HSE06 run on Sr2AuSn [Amm2] finished: volume = 33.4 Å³/atom
mBEEF run on CdBi₂ [P-3m1] finished: density of states within about 0.2 eV of the Fermi level = 0.464 states/eV per atom, mean Fermi velocity = 7.480 10⁵ m/s
HSE06 run on Ruddlesden-Popper Ca₃Ti₂O₇, external pressure of 20 GPa finished: computed band gap = 4.25 eV; vs observed: Ca3Ti2O7 (Cmc21) at ambient pressure: band gap = 3.94 eV (single crystal, 300 K, optical absorption)
PET-OMat-S (machine-learned potential) run on PbO (lead monoxide) [Pm-3m] finished: volume = 16.5 Å³/atom; vs observed: PbO (P4/nmm): volume = 19.64 Å³/atom (2 K, diffraction)
r²SCAN run on LuScO₃ (lutetium scandate) [R3m] finished: hole mass (harmonic mean over directions) = 0.970 m_e
r²SCAN run on Hg₂Zn₄S₃Se₃ [P3m1] finished: mean electron effective mass = 0.11 m_e
HSE06 run on BeZn3Se4 [I-42m] finished: formation energy = -0.88 eV/atom
GGA-PBEsol run on AuAlTe₂ [I-42d] finished: lowest optical phonon at the zone centre (negative if imaginary) = 23.49 cm⁻¹
PET-OMat-S (machine-learned potential) run on LaPtGe2Si [I4mm] finished: bulk modulus = 103 GPa
MACE-MPA-0 (machine-learned potential) run on CaYCo₂Si [Imm2], at the lattice parameters of CaYCo₂Ga finished: shear modulus (Hill average) = 31.87 GPa, Young's modulus (Hill average) = 81.67 GPa, Poisson's ratio (Hill average) = 0.281, longitudinal speed of sound in a polycrystal = 4.635 km/s, transverse speed of sound in a polycrystal = 2.557 km/s, elastic Debye temperature = 319.4 K
r²SCAN run on Li₂CdSiS₂Se₂ [Cc], (001)-plane biaxial strain: +1.5% finished: hole mass (harmonic mean over directions) = 0.872 m_e, energy relative to the unstrained cell = 2.405 meV/atom, mean in-plane stress, positive in tension = 1.221 GPa
GGA-PBEsol run on Ta₂CuCS₂ [P3m1] finished: elastic constant C33 = 324.0 GPa, elastic constant C44 = 70.97 GPa, Poisson's ratio (Hill average) = 0.302, longitudinal speed of sound in a polycrystal = 5.424 km/s, transverse speed of sound in a polycrystal = 2.887 km/s, elastic Debye temperature = 396.4 K
GGA-PBEsol run on M-niobium(V) oxide [I4/mmm] finished: computed band gap = 1.45 eV; vs observed: Nb2O5 (U3O8 type): band gap = 3.3 eV
r2SCAN+D3(BJ) run on Ge2H8N2 [P21/c] finished: volume = 10.6 Å³/atom
MACE-MPA-0 (machine-learned potential) run on Lu₃GaO [Pm-3m] finished: longitudinal speed of sound in a polycrystal = 3.704 km/s, transverse speed of sound in a polycrystal = 1.936 km/s, elastic Debye temperature = 238.2 K
r²SCAN run on Hf₃B₄ [Immm] finished: volume = 11.6 Å³/atom
LDA run on Y₂BiO₂ [I4/mmm] finished: volume = 19.0 Å³/atom
LDA run on Cs₃TaSe₄ [I-42m] finished: formation energy = -1.13 eV/atom
HSE06 run on Cs₂PdHg₂Cl₈ [C2/m], at the lattice parameters of Rb₂PdHg₂Cl₈ finished: mean distance to the nearest neighbour = 2.485 Å, mean distance from the Cs site to its 10 nearest neighbours = 3.583 Å
LDA run on NbW₇ [P4/mmm], +2.4% axial strain in the [110] direction finished: density of states within about 0.2 eV of the Fermi level = 0.388 states/eV per atom
GGA-PBEsol run on TiNb₂NiCu₆ [P4mm] finished: volume = 13.0 Å³/atom
MACE-MPA-0 (machine-learned potential) run on TaSbRh₆ [P4/mmm], -3.6% axial strain along [110] at fixed cross-section finished: energy relative to the unstrained cell = 29.31 meV/atom, uniaxial stress, positive in tension = -18.50 GPa
HSE06 run on B20 RuGe [P213] finished: computed smallest direct gap = 0.729 eV; vs observed: band gap = 0.15 eV (B20 cubic, ceramic, electrical resistivity)
r²SCAN run on LaRu2CP [Cmcm] (remark: doubtful: it includes the strain energy of another functional's geometry) finished: formation energy = -0.74 eV/atom